Calculated properties

ZrNbNiSi3 in Amm2 was studied in PET-OMat-S (machine-learned potential) (remark: without LO-TO splitting), where its top zone-centre optical mode equals 371 cm-1.
Within DFT-r2SCAN, ordered Si₀.₇₅Ge₀.₂₅C in P4̄3m, no. 215 is found to have an atomic volume of 11 Å³/atom.
Within r²SCAN+D3(BJ), In₂AsPSe₈ in P1, no. 1 is found to have a hole effective mass (harmonic mean over directions) of 0.651 mₑ, a polycrystalline shear modulus in the Voigt-Reuss-Hill approximation of 8.14 GPa, a polycrystalline Young's modulus (Hill) of 21.24 GPa and a νH of 0.305.
Within DFT-r2SCAN, MgTlO6Cl in P312 is found to have a min. optical phonon freq. at Γ (imag. as negative) of 58.10 cm-1.
CaMg₂CdO₄ in Cmmm, no. 65 was studied in DFT-PBEsol, where its one-third of the trace of the high-frequency dielectric tensor equals 4.066 and its polarization-averaged long-wavelength refractive index equals 2.016.
Within OFR2, AlPS4 in I-4 (+1.5% biaxial strain in the (001) plane, other dimensions held) is found to have an E_strained − E_unstrained of 1.187 meV/atom and a mean biaxial stress (tension positive) of 0.727 GPa.
Within DFT-r2SCAN, Ca₃AlN₃ in P4/mmm, no. 123 (under uniaxial strain of +2% in the [001] direction) is found to have a density of states N(E) averaged over approximately EF ± 0.2 eV of 0.249 states/eV per atom, an E_strained − E_unstrained of 2.442 meV/atom and a uniaxial stress σ (positive in tension) of 2.366 GPa.
Within SevenNet-l3i5 (machine-learned potential), MgCd2S2Te in P3m1 (+3% biaxial strain in the (0001) plane) is found to have a min. optical phonon freq. at Γ (imag. as negative) of 36.30 cm-1.
InGa₅TlSb₇ in R3m, no. 160 was studied in DFT-r2SCAN, where its atomic volume equals 31 Å³/atom.
Within MS-PBEl, GaAl2N3 in P3m1 (+2% biaxial strain in the (0001) plane, other dimensions held) is found to have a theoretical lowest direct band-gap energy E_dir of 2.919 eV. As measured, GaAl2N3 (alloy, P63mc) has a band gap of 4.87 eV (film, optical transmittance and reflectance).
Within DFT-r2SCAN, Ba2Ag2Bi2SeS5 in Pm is found to have a CBM effective mass of 0.37 mₑ.
Within HISS+SOC, TlCdRhCl₆ in P312, no. 149 is found to have a min. optical phonon freq. at Γ (imag. as negative) of 32.64 cm-1.